Calculated properties

hexagonal NbMo2ReS8 (P-6m2), -2.25% biaxial strain in the (0001) plane | PBE+D3(BJ) | a 3.129 Å | cell parameter along the c axis 23.92 Å | theoretical density 5.956 g/cm3 | mean distance to the closest neighbouring atom 2.403 Å | distance from molybdenum to the closest atom in its first coordination shell 2.394 Å | first-shell Mo bond distance (max.) 2.398 Å
orthorhombic ZrW2TiSi4 (Pmm2), at 8 GPa | r2SCAN meta-GGA | a 3.147 Å | cell parameter along the b axis 7.809 Å | cell parameter along the c axis 4.851 Å | theoretical density 8.625 g/cm3 | mean distance to the closest neighbouring atom 2.560 Å | distance from silicon to the closest atom in its first coordination shell 2.527 Å
NaCuHBr2 (Pmmm), at 5 GPa | DFT (PBE) | a 3.420 Å | cell parameter along the b axis 3.598 Å | cell parameter along the c axis 7.016 Å | theoretical density 4.758 g/cm3 | mean distance to the closest neighbouring atom 2.307 Å
monoclinic GeSiO4 (P21/c), +0.5% uniaxial strain along [100] | DFT (PBE) | a 5.183 Å | cell parameter along the b axis 4.347 Å | cell parameter along the c axis 5.162 Å | theoretical density 5.171 g/cm3 | mean distance to the closest neighbouring atom 1.795 Å | distance from oxygen to the closest atom in its first coordination shell 1.769 Å
CaGa2 (P6/mmm) | DFT (PBEsol) (remark: doubtful) | a 4.315 Å | cell parameter along the c axis 3.998 Å [observed: a = 4.32, c = 4.32 Å (C32)]
orthorhombic TaNbN2 (Pmm2), +1.2% biaxial strain in the (100) plane | DFT (PBE) | a 2.879 Å | cell parameter along the b axis 2.992 Å | cell parameter along the c axis 15.54 Å | theoretical density 11.23 g/cm3 | mean distance to the closest neighbouring atom 2.243 Å | distance from tantalum to the closest atom in its first coordination shell 2.227 Å
monoclinic TiCu3O4 (P2/m) | r2SCAN meta-GGA | a 5.456 Å | cell parameter along the b axis 2.960 Å | cell parameter along the c axis 6.006 Å | theoretical density 5.465 g/cm3 | mean distance to the closest neighbouring atom 1.869 Å | β (conventional cell) 108.6 °
trigonal HfSnS4 (P-3m1), -0.5% uniaxial strain along [11-20] | PBE+D3(BJ) | a 3.635 Å | cell parameter along the c axis 11.61 Å | theoretical density 5.337 g/cm3 | mean distance to the closest neighbouring atom 2.557 Å | distance from sulfur to the closest atom in its first coordination shell 2.545 Å | first-shell S bond distance (max.) 2.576 Å
Sb2Te3 (R-3m) | PBE+D3(BJ) | a 4.274 Å | cell parameter along the c axis 29.82 Å | theoretical density 6.614 g/cm3 | mean distance to the closest neighbouring atom 3.035 Å | distance from antimony to the closest atom in its first coordination shell 3.006 Å | first-shell Sb bond distance (max.) 3.150 Å [observed: a = 4.258, c = 30.516 Å (tellurantimony), density 6.488 g/cm³]
rhombohedral ZnSiN2 (R3m), at 15 GPa | r2SCAN meta-GGA | a 2.983 Å | cell parameter along the c axis 15.21 Å | theoretical density 5.163 g/cm3 | mean distance to the closest neighbouring atom 1.744 Å | distance from silicon to the closest atom in its first coordination shell 1.623 Å | first-shell Si bond distance (max.) 1.623 Å
rhombohedral MgCoO2 (R-3m), at 2 GPa | DFT (PBEsol) | a 2.929 Å | cell parameter along the c axis 14.65 Å | theoretical density 5.271 g/cm3 | mean distance to the closest neighbouring atom 2.075 Å | distance from magnesium to the closest atom in its first coordination shell 2.064 Å | first-shell Mg bond distance (max.) 2.064 Å
tetragonal In6AlAs7 (I-4m2) | DFT (PBEsol) | a 4.266 Å | cell parameter along the c axis 42.08 Å | theoretical density 5.379 g/cm3 | mean distance to the closest neighbouring atom 2.600 Å | distance from arsenic to the closest atom in its first coordination shell 2.498 Å | first-shell As bond distance (max.) 2.636 Å
α-Sn (Fd-3m) | DFT (PBE) | a 6.636 Å | theoretical density 5.397 g/cm3 | mean distance to the closest neighbouring atom 2.873 Å [observed: a = 6.46 Å (α), density 5.75 g/cm³ (grey, diamond, 298 K)]
BiSbTe3, sheet | DFT (PBEsol) | a 4.290 Å | mean distance to the closest neighbouring atom 3.039 Å | distance between the outermost atomic planes 7.431 Å | distance from antimony to the closest atom in its first coordination shell 2.989 Å | first-shell Sb bond distance (max.) 3.147 Å
rhombohedral Ge3Si5 (R3m) | DFT (PBE) | a 3.938 Å | cell parameter along the c axis 38.55 Å | theoretical density 3.449 g/cm3 | mean distance to the closest neighbouring atom 2.390 Å
Pt4GeSi3 (Pm), -1% uniaxial strain along [010] | DFT (PBEsol) | a 5.651 Å | cell parameter along the b axis 3.587 Å | cell parameter along the c axis 5.993 Å | theoretical density 12.81 g/cm3 | mean distance to the closest neighbouring atom 2.433 Å | distance from germanium to the closest atom in its first coordination shell 2.506 Å
anatase TiO2, +2% biaxial strain in the (001) plane | DFT (PBEsol) | a 3.849 Å | cell parameter along the c axis 9.299 Å | theoretical density 3.851 g/cm3 | mean distance to the closest neighbouring atom 1.958 Å | distance from oxygen to the closest atom in its first coordination shell 1.958 Å | first-shell O bond distance (max.) 1.963 Å [observed: unstrained TiO2 (anatase, I41/amd): a = 3.786 Å (298 K), density 3.893 g/cm³ (298 K, X-ray diffraction)]
Sr3AlNbO7 (I4mm) | DFT (PBEsol) | a 3.898 Å | cell parameter along the c axis 20.54 Å | theoretical density 5.266 g/cm3 | mean distance to the closest neighbouring atom 2.072 Å
rhombohedral K2TaNbO6 (R3m), at 4 GPa | r2SCAN meta-GGA | a 5.616 Å | cell parameter along the c axis 13.77 Å | theoretical density 5.936 g/cm3
orthorhombic NaYIr5Ag5 (Cmm2), at 6 GPa | DFT (PBEsol) | a 5.247 Å | cell parameter along the b axis 9.215 Å | cell parameter along the c axis 8.706 Å | theoretical density 12.72 g/cm3 | mean distance to the closest neighbouring atom 2.618 Å | distance from sodium to the closest atom in its first coordination shell 2.746 Å
Co2NiSi6 (Immm) | DFT (PBEsol) | a 3.776 Å | cell parameter along the b axis 5.340 Å | cell parameter along the c axis 11.31 Å | theoretical density 5.024 g/cm3 | mean distance to the closest neighbouring atom 2.303 Å | distance from silicon to the closest atom in its first coordination shell 2.297 Å
trigonal MgZn3S2Se2 (P3m1) | DFT (PBEsol) | a 3.937 Å | cell parameter along the c axis 12.88 Å | theoretical density 4.248 g/cm3 | mean distance to the closest neighbouring atom 2.367 Å | distance from magnesium to the closest atom in its first coordination shell 2.416 Å | first-shell Mg bond distance (max.) 2.579 Å
Ti3SnO8 (C2/m), +1.2% biaxial strain in the (001) plane | DFT-LDA | a 9.297 Å | cell parameter along the b axis 6.053 Å | cell parameter along the c axis 4.543 Å | theoretical density 5.069 g/cm3 | mean distance to the closest neighbouring atom 1.953 Å | distance from tin to the closest atom in its first coordination shell 2.028 Å
Cd2SeTe (P-6m2), at 3 GPa | DFT (PBE) | a 4.117 Å | cell parameter along the c axis 6.828 Å | theoretical density 7.149 g/cm3 | mean distance to the closest neighbouring atom 2.901 Å | distance from tellurium to the closest atom in its first coordination shell 2.980 Å | first-shell Te bond distance (max.) 2.980 Å
tetragonal Ta5Si3, +1% biaxial strain in the (001) plane | DFT-LDA | a 6.542 Å | cell parameter along the c axis 11.67 Å | theoretical density 13.15 g/cm3 | mean distance to the closest neighbouring atom 2.554 Å | distance from silicon to the closest atom in its first coordination shell 2.412 Å | first-shell Si bond distance (max.) 2.917 Å [observed: unstrained Ta5Si3 (I4/mcm): density 13.06 g/cm³ (X-ray); unstrained Ta5Si3 (β, W5Si3 type, I4/mcm): a = 9.88, c = 5.06 Å]
orthorhombic Nb5Ga13 (Cmmm), -1% uniaxial strain along [001] | DFT (PBE) | a 3.817 Å | cell parameter along the b axis 40.72 Å | cell parameter along the c axis 3.760 Å | theoretical density 7.791 g/cm3 | mean distance to the closest neighbouring atom 2.678 Å | distance from gallium to the closest atom in its first coordination shell 2.624 Å [observed: Nb5Ga13 (Cmmm): a = 3.778, b = 40.335, c = 3.778 Å (diffraction, on the paper's own axes)]
hexagonal NiPt (P-6m2) | DFT (PBEsol) | a 2.682 Å | cell parameter along the c axis 4.185 Å | theoretical density 16.17 g/cm3 | mean distance to the closest neighbouring atom 2.603 Å | distance from platinum to the closest atom in its first coordination shell 2.603 Å | first-shell Pt bond distance (max.) 2.682 Å
monoclinic CdCo2O3 (C2/m) | DFT (PBE) | a 5.547 Å | cell parameter along the b axis 3.135 Å | cell parameter along the c axis 7.395 Å | theoretical density 7.189 g/cm3 | mean distance to the closest neighbouring atom 2.121 Å | β (conventional cell) 91.69 °
orthorhombic Ti2SiGe (Pmmm) | DFT (PBEsol) | a 3.628 Å | cell parameter along the b axis 3.769 Å | cell parameter along the c axis 4.346 Å | theoretical density 5.490 g/cm3 | mean distance to the closest neighbouring atom 2.615 Å
tetragonal ZrSe2 (P42/nmc) | DFT (PBEsol) | a 4.589 Å | cell parameter along the c axis 6.606 Å | theoretical density 5.948 g/cm3 | mean distance to the closest neighbouring atom 2.671 Å | shortest interatomic distance involving Zr 2.671 Å [observed: ZrSe2 (P-3m1): density 5.47 g/cm³]
InN (F-43m) | DFT (PBEsol) | a 4.980 Å | theoretical density 6.930 g/cm3 | mean distance to the closest neighbouring atom 2.156 Å | distance from indium to the closest atom in its first coordination shell 2.156 Å | first-shell In bond distance (max.) 2.156 Å [observed: a = 4.98 Å (cubic, 300 K), density 6.97 g/cm³ (cubic, X-ray)]
orthorhombic Pb2SbNbO6 (Amm2), +2.4% biaxial strain in the (001) plane | DFT (PBEsol) | a 6.174 Å | cell parameter along the b axis 4.077 Å | cell parameter along the c axis 12.63 Å | theoretical density 7.623 g/cm3 | mean distance to the closest neighbouring atom 2.061 Å | distance from antimony to the closest atom in its first coordination shell 2.034 Å